Calculated properties

crystal; system; experiment; theory; cell volume per atom [Å³/atom]
kesterite-type CZTS; -2.4% strain applied along the [110] axis; unstrained Cu2ZnSnS4 (I-4): volume = 20.02 Å³/atom (293 K, diffraction); HSE06; 20.0